HSEsol predicts that Na4TiP2O9 (Cmme, no. 67) (ε_[001] = -1%, uniaxial) has a computed direct band gap of 4.554 eV.
PBE0 gives BaTi2O5 (C2, no. 5) (-3.6% biaxial (100) strain at constant perpendicular cell length) a computed direct band gap of 4.674 eV.
r2SCAN+D3(BJ) gives MoReS2Se2 (P-6m2, no. 187) ((0001)-plane biaxial strain: +0.5%) an a of 3.212 Å, a unit cell dimension c of 12.63 Å, a calculated density of 7.418 g/cc, a ⟨d_NN⟩ of 2.465 Å, a minimum first-shell distance around S of 2.413 Å and a largest S–ligand distance in the first coordination shell of 2.413 Å.
DFT (PBEsol) predicts that BaCaAg2Si2 (Pmm2) has an enthalpy of formation of -0.3 eV per atom.
HSE06@PBE gives ordered MoSe1.5Te0.5 (P3m1, no. 156) ((0001)-plane biaxial strain: -1.5%) a computed band gap E_g of 1.1 eV. When MoSe1.5Te0.5 (alloy, P63/mmc) is measured, the optical gap is 1.42 eV (1 layer, photoluminescence peak).
DFT (PBE) gives LaScAl2O6 (R32, no. 155) a cell volume per atom of 11 Å³ per atom.
PET-OMAD-S (machine-learned potential) predicts that BaSr4 (R-3m) has an enthalpy of formation of 0.0 eV per atom.
r2SCAN meta-GGA predicts that Tl5MnO4 (Pmn2_1, no. 31) has a magnetic moment of 0.4 Bohr magnetons per atom.
PBE+U gives CrSeO3F (P21/c) a cell volume per atom of 13 Å³ per atom.
PET-MAD-S 1.6 (machine-learned potential) predicts that ZrTaNb4N6 (P3m1, no. 156) (+1.5% biaxial (0001) strain at constant perpendicular cell length) has an E_strained − E_unstrained of 9.576 meV atom⁻¹ and a mean in-plane stress (negative in compression) of 9.269 GPa.
DFT (PBE) gives In4PAs2Sb (I-42m, no. 121) a lowest ω_opt(Γ) (< 0 if imaginary) of 48.38 cm⁻¹.
PBE+U predicts that a sheet of CoCl2 (+2% uniaxial strain in its plane, at right angles to a shortest lattice vector, other dimensions held) has a largest atomic spin magnetic moment of 2.683 Bohr magnetons, an E_strained − E_unstrained of 1.413 meV atom⁻¹ and an in-plane uniaxial stress (+ tensile, − compressive) of 0.775 N/m.